DFT results

Crystal  Symmetry  Case  Theory  Remark  Result  measured
CoInRuSc  F-43m  -  PET-OMat-S (machine-learned potential)  -  bulk modulus 137 GPa  -
PbNb2GaSb2  P-4m2  -  HSE  -  density of states within about 0.2 eV of the Fermi level 0.309 states/eV per atom; shear modulus (Hill average) 82.73 GPa; Young's modulus (Hill average) 203.0 GPa; elastic constant C11 204.8 GPa; elastic constant C12 100.1 GPa; elastic constant C13 57.13 GPa  -
MgNiO2  P4/mmm  -  LDA+SOC  -  magnetic moment 0.00 μB per atom  -
C3NbRuW  Amm2  -  HSE  -  volume 10.3 Å³ per atom  -
KNbS2  P-6m2  -  PET-MAD-S 1.6 (machine-learned potential)  -  formation energy -1.43 eV per atom  -
sulphur  P3_221  uniaxially strained by +0.75% along [0001]  rVV10  doubtful: it relaxed to a cell whose proportions differ from the given one's by over 8%; without LO-TO splitting  highest zone-center phonon 470 cm⁻¹  unstrained S (orthorhombic (rhombic), Fddd): highest zone-centre phonon 477 cm⁻¹ (100 K, Raman-active Ag internal mode, Raman scattering)
Sn2Te6Ti  P-31m  -  MS2  doubtful  density of states within about 0.2 eV of the Fermi level 0.816 states/eV per atom  -
HfO6SnZn2  R3  -  HSE  -  formation energy -2.17 eV per atom  -
Nb3Rh  Pm-3n  uniaxially strained by +1% along [110]  PET-OMat-S (machine-learned potential)  -  volume 17.4 Å³ per atom  unstrained Nb3Rh (Pm-3n): volume 16.73 Å³/atom (diffraction)
CsCl-type RhIn  Pm-3m  -1% biaxial strain in the (001) plane  r²SCAN  without LO-TO splitting  highest zone-center phonon 177 cm⁻¹  -
Br2Cl4HfRb2  I4/mmm  -  r²SCAN  -  volume 31.2 Å³ per atom  -
LaBiAl2O6  R3  +3% biaxial strain in the (0001) plane  r²SCAN  -  lattice constant a 5.532 Å; lattice constant c 13.00 Å; density 7.199 g/cm³; mean distance to the nearest neighbour 2.029 Å; shortest distance from Al to its first shell of neighbours 1.905 Å; longest distance from Al to its first shell of neighbours 1.986 Å  -